Calculated properties

Calculations on Co4GeSi3 [R3] (+1% uniaxial strain along [0001]) with LDA yield an elastic strain energy of 1.002 meV atom⁻¹ and a uniaxial stress σ (positive in tension) of 3.020 GPa.
Calculations on tetragonal WMoGeSi<sub>3</sub> [No. 99] (+1.2% equibiaxial strain in (001)) with PBE (remark: doubtful) yield a density of states within about 0.4 eV of the Fermi energy of 0.151 states/eV per atom.
Calculations on trigonal InAlSeTe [No. 156] (-0.8% equibiaxial strain in (0001)) with LDA yield a hole eff. mass (directional harmonic avg.) of 0.289 m_e, an elastic strain energy of 1.044 meV atom⁻¹ and a half-trace of the in-plane stress tensor (compression negative) of -0.726 GPa.
Calculations on monoclinic gallium niobate [No. 14] with MACE-MPA-0 (machine-learned potential) yield a lowest zone-centre optic mode frequency (negative when imaginary) of -178.6 1/cm.
With CHGNet 0.3.0 (machine-learned potential), we obtain for trigonal Ti<sub>3</sub>CN<sub>2</sub> [No. 164] (+1.5% equibiaxial strain in (0001)) an elastic strain energy of 4.719 meV atom⁻¹ and a half-trace of the in-plane stress tensor (compression negative) of 5.012 GPa.
Calculations on trigonal ordered Ga<sub>0.5</sub>Al<sub>0.5</sub>As [No. 156] (at 2 gigapascals) with PBE yield a ΔV/V of -2.882 %.
Calculations on SrCu2B2O6 [I4/mcm] with WC (remark: not the ground state) yield a mean atomic volume of 12.2 A^3/atom. As measured, it has a volume of 12.25 Å³/atom (diffraction).
With GFN1-xTB (tight binding), we obtain for hexagonal ordered Si<sub>0.5</sub>Sn<sub>0.5</sub> [No. 186] a lowest zone-centre optic mode frequency (negative when imaginary) of 25.25 1/cm.
With PET-MAD-S 1.6+D3(BJ) (machine-learned potential), we obtain for an atomically thin sheet of platinum(IV) sulfide (biaxial in-plane strain ε = +1.2%) a lowest zone-centre optic mode frequency (negative when imaginary) of 283.4 1/cm.
Calculations on tetragonal ordered Sn<sub>0.25</sub>Ge<sub>0.75</sub>Se<sub>2</sub> [No. 81] with PBEsol yield a CBM effective mass of 0.35 m_e.
With PBE, we obtain for rhombohedral TiNb<sub>3</sub>Ru<sub>8</sub>Al<sub>4</sub> [No. 166] (+2.4% equibiaxial strain in (0001)) a mean atomic volume of 15.2 A^3/atom.
Calculations on rhombohedral In<sub>6</sub>GaAs<sub>7</sub> [No. 160] ((0001)-plane biaxial strain: +1%, cell clamped out of plane) with PBE yield a mean nearest-neighbour (NN) spacing of 2.655 Å, a minimum first-shell coordination distance d<sub>min</sub> of As of 2.505 Å and a longest As–neighbour distance in the first coordination sphere of 2.695 Å.
Calculations on trigonal ordered In<sub>0.5</sub>Sc<sub>0.5</sub>N [No. 156] with MACE-MPA-0 (machine-learned potential) yield an isotropic shear modulus μ (Hill approximation) of 46.02 GPa, a Hill-averaged Young's modulus of 122.2 GPa, an elastic modulus C<sub>11</sub> of 192.9 GPa, an elastic modulus C<sub>12</sub> of 100.9 GPa, an elastic modulus C<sub>13</sub> of 89.67 GPa and an elastic modulus C<sub>33</sub> of 137.9 GPa.
With rigid-ion Morse (force field), we obtain for orthorhombic Ba<sub>2</sub>TiSnO<sub>6</sub> [No. 25] (+2.4% equibiaxial strain in (100)) (remark: doubtful) an elastic strain energy of 11.72 meV atom⁻¹ and a half-trace of the in-plane stress tensor (compression negative) of 5.583 GPa.
With PBE, we obtain for CuCdZn2O4 [Pm] an average Cu-site bond length (4 nearest neighbors) of 1.982 Å.
With r2SCAN, we obtain for Ge3Si5 [Amm2] (remark: without LO-TO splitting) a highest-frequency Γ mode without LO–TO splitting of 486 1/cm.
Calculations on trigonal CrMoN<sub>2</sub> [No. 164] (P-3m1-ordered, unlike-pair fraction 25%) with r2SCAN (remark: doubtful: the cells may differ in a second way, such as a distortion that only some of them made, so their differences needn't come from the stated change) yield a density of states within about 0.4 eV of the Fermi energy of 0.670 states/eV per atom.
Calculations on monoclinic FeWSn<sub>2</sub> [No. 4] with PBE yield a unit-cell edge length a of 5.330 Å, a lattice constant b of 5.117 Å, a unit-cell parameter c of 5.337 Å, a calculated density of 10.91 g cm⁻³, a mean nearest-neighbour (NN) spacing of 2.675 Å and a β (conventional cell) of 93.57 °.
With PET-OMAD-S (machine-learned potential), we obtain for TiPtPd2Si4 [Pm] a lowest zone-centre optic mode frequency (negative when imaginary) of 93.72 1/cm.
Calculations on monoclinic HfZrTiSiO<sub>8</sub> [No. 3] (-2% equibiaxial strain in (100)) with r2SCAN yield an elastic strain energy of 7.560 meV atom⁻¹ and a half-trace of the in-plane stress tensor (compression negative) of -4.878 GPa.
With PBEsol, we obtain for an atomically thin sheet of germanium monoselenide (biaxial in-plane strain ε = -1%) an ionization potential of 4.12 eV.
Calculations on Li4Au2CdSn [R3m] with PBEsol yield a density of states within about 0.2 eV of the Fermi energy of 0.242 states/eV per atom.
With PBE, we obtain for orthorhombic SrPbFe<sub>4</sub>O<sub>6</sub> [No. 65] a net magnetic moment μ of 1.02 μ_B/atom.
Calculations on bcc niobium metal with PBE yield a unit-cell edge length a of 3.307 Å, a calculated density of 8.534 g cm⁻³, a mean nearest-neighbour (NN) spacing of 2.864 Å and a d<sub>min</sub>(Nb–any atom) of 2.864 Å. Experimentally, Nb (Im-3m) has a = 3.3 Å (293 K, X-ray diffraction) and a density of 8.57 g/cm³ (cubic, 298 K).
With PBEsol, we obtain for rhombohedral CaLa<sub>2</sub>HfZn<sub>4</sub> [No. 166] (uniaxial [0001] strain of +2%) a mean atomic volume of 22.8 A^3/atom.
With HSE06, we obtain for tetragonal indium vanadate [No. 88] (in the YVO<sub>4</sub> lattice) a calculated band gap of 3.04 eV.
With r2SCAN, we obtain for chalcopyrite ZnGeP2 [I-42d] (-2% biaxial strain in the (001) plane) a unit-cell edge length a of 5.333 Å, a unit-cell parameter c of 10.92 Å, a calculated density of 4.278 g cm⁻³, a mean nearest-neighbour (NN) spacing of 2.323 Å, a minimum first-shell coordination distance d<sub>min</sub> of P of 2.319 Å and a longest P–neighbour distance in the first coordination sphere of 2.336 Å. When unstrained ZnGeP2 (chalcopyrite, I-42d) is measured, a = 5.465, c = 10.708 Å (single crystal) and the density is 4.17 g/cm³.
Calculations on vanadium aluminum carbide MAX phase [No. 194] with PBEsol yield a density of states within about 0.2 eV of the Fermi energy of 0.552 states/eV per atom.
With PBEsol, we obtain for rhombohedral Li<sub>2</sub>BiNbO<sub>6</sub> [No. 146] (+1.5% axial strain along [0001] at fixed cross-section) (remark: doubtful) a hole eff. mass (directional harmonic avg.) of 2.466 m_e.
Calculations on antifluorite Mg2Ge [Fm-3m] (at 1.5 GPa) with r²SCAN+rVV10 yield a mean atomic volume of 20.7 A^3/atom.
Calculations on trigonal BaCd<sub>2</sub>P<sub>2</sub> [No. 164] (-0.8% equibiaxial strain in (0001)) with LDA (remark: doubtful) yield a CBM effective mass of 0.14 m_e.
With PET-OMat-S (machine-learned potential), we obtain for 21R-SiC [R3m] (-1.6% biaxial strain in the (0001) plane) a mean atomic volume of 10.2 A^3/atom. In the lab, unstrained SiC (P3m1) shows a volume of 10.34 Å³/atom (diffraction).